Calculated properties

Task: estimate the PBE0 result for Al10InGaN12 in C2/m.
Answer: calculated band gap 5.6 eV

Task: estimate the DFT-LDA result for Al₃ScY₂N₆ in C2/m.
Answer: energy of formation -1.7 eV/atom

Q: What does MACE-MPA-0 (machine-learned potential) give for a (10-10)-oriented surface of Sn₂CuAu in P-3m1 (slab thickness = 14.7 Å)?
A: The surface energy is 0.5 J/m2.

Task: estimate the r2SCAN+D3(BJ)-ATM result for Zn₂CdMgO₄ in Amm2 (remark: doubtful: it includes the strain energy of another functional's geometry).
Answer: energy of formation -1.8 eV/atom

Q: What does r²SCAN give for NbTaLu₂O₈ in Immm?
A: The mean distance from Nb to its 6 nearest neighbours is 2.013 Å.

Q: What does DFT-LDA give for Ge_Ga (next to 1 In and 3 Se) in Ga₃InSe₃S in P3m1 (on 1 of 12 sublattice sites) (remark: doubtful: it includes the strain energy of another functional's geometry)?
A: The substitution energy is 1.5 eV.

Q: What does GGA-PBE give for neutral V_Mg (4-fold site) in Mg₂AsI in P3m1 (36-atom supercell, -0.75% in-plane biaxial strain, (0001)-oriented in the ordered crystal's frame) (remark: doubtful: the moment doesn't fit the electron count, so bands are partly filled on this k-mesh)?
A: The net spin moment of the cell is 0.997 μB and the largest spin moment on one atom is 0.306 μB.

Experimentally, InAgTe2 (chalcopyrite, I-42d) has a density of 6.12 g/cm³ (X-ray).
Q: What does GGA-PBE give for InAgTe₂ in R3m?
A: The lattice constant a is 4.665 Å, the lattice constant c is 22.45 Å, the density is 5.627 g/cm³, the mean distance to the nearest neighbour is 2.801 Å and the shortest distance between two atoms is 2.752 Å.

Task: estimate the PET-MAD-S 1.6 (machine-learned potential) result for Pt₄Pd₂Ge₃ in Amm2.
Answer: bulk modulus 155 GPa

Q: What does GGA-PBE give for SnZnO₃ in C2/m (remark: doubtful)?
A: The hole mass (harmonic mean over directions) is 3.148 m_e.

When CaSb2O6 (P-31m) is measured, the volume is 13.27 Å³/atom (294 K, diffraction).
Task: estimate the MACE-MPA-0 (machine-learned potential) result for PbSb2O6-type CaSb₂O₆ in P-31m.
Answer: volume 14 Å³/atom

Task: estimate the GGA-PBEsol result for Ta substituting for Hf in HfZrO4 in I41/a (1 in 4).
Answer: lattice constant a 5.051 Å, lattice constant c 10.28 Å, mean distance from the doped site to its 4 nearest neighbours 1.998 Å and change in volume per atom -0.168 %

Task: estimate the DFT-LDA result for neutral Se_S (site 3 of 5) in Mo₃NbS₅Se₃ in P3m1 (36-atom supercell, referenced to the pure elements) (remark: doubtful: it includes the strain energy of another functional's geometry).
Answer: defect formation energy 0.8 eV

Q: What does r²SCAN give for a (100)-oriented surface of AuKS in Cmcm (slab thickness = 15.7 Å)?
A: The surface energy is 0.2 J/m2.

Q: What does WC give for a (010)-oriented surface of Al₂Sc₃N₅ in Immm (slab thickness = 4.4 Å)?
A: The ionization energy is 3.7 eV.

When GaP (F-43m) is measured, the band gap is 2.25 eV (p-type).
Task: estimate the HSE06@PBE result for a (110)-oriented surface of zinc-blende GaP (slab thickness = 11.6 Å).
Answer: calculated band gap 1.8 eV

Task: estimate the GGA-PBE result for NbTaNa₂O₆ in Fm-3m.
Answer: calculated band gap 1.9 eV

Task: estimate the RPBE result for a neutral N vacancy in willemite-II Si3N4 in I-43d (28-atom cell).
Answer: net spin moment of the cell 1 μB and largest spin moment on one atom 0.106 μB

Task: estimate the GGA-PBE result for a (11-20)-oriented surface of SnNaS₂ in R-3m (slab thickness = 5.8 Å).
Answer: work function 4.5 eV

Q: What does PET-MAD-S 1.6 (machine-learned potential) give for AgOsYLu in F-43m?
A: The volume is 21 Å³/atom.

Task: estimate the GGA-PBEsol result for Si_In in corundum-type In₂O₃ in R-3c (25% Si doping) (remark: doubtful).
Answer: lattice constant c 14.36 Å

Q: What does SevenNet-l3i5 (machine-learned potential) give for F substituting for N (site 2 of 4) in Ti8N5 in P-4m2 (1 in 10)?
A: The substitution energy is 0.3 eV.

Q: What does GGA-PBE give for neutral In_As in AlInAsSb in R3m (supercell size: 28 atoms) (remark: doubtful: the moment doesn't fit the electron count, so bands are partly filled on this k-mesh)?
A: The calculated gap between filled and empty levels is 0.000 eV.

As measured, Si0.5Ge0.5 (alloy, amorphous) has an optical gap of 1.45 eV (film, hydrogenated a-Si,Ge:H, about 50 at.% Ge, glow discharge, Tauc plot).
Task: estimate the PBE+rVV10L result for SiGe in P1.
Answer: calculated widest gap near the Fermi level 0.521 eV and calculated gap between filled and empty levels 0.521 eV